Calculated properties

ZnSnAsP [Cc, no. 9], temperature: 300 by r2SCAN+rVV10 -> lattice contribution to the thermal conductivity at 300 K, maximized over direction (Boltzmann equation, r2SCAN functional) 24.99 W m⁻¹ K⁻¹, directionally averaged lattice thermal conductivity κ$_{l}$ at 300 K for a monoisotopic composition (Peierls–Boltzmann equation, r2SCAN) 23.97 W m⁻¹ K⁻¹, four-phonon scattering fraction for heat-carrying modes at 300 K from the Boltzmann transport equation with r2SCAN 10.0 %, phonon mean free path at 50% cumulative lattice thermal conductivity at 300 K (BTE, r2SCAN) 577.7 nm, a-axis lattice thermal conductivity at 300 K (r2SCAN, phonon BTE) 23.26 W m⁻¹ K⁻¹, component of the lattice thermal conductivity tensor along b at 300 K (DFT-r2SCAN, BTE) 21.59 W m⁻¹ K⁻¹ [measured: ZnSnAsP (alloy, I-42d): thermal conductivity 2.3 W/(m K) (300 K, flash thermal diffusivity)]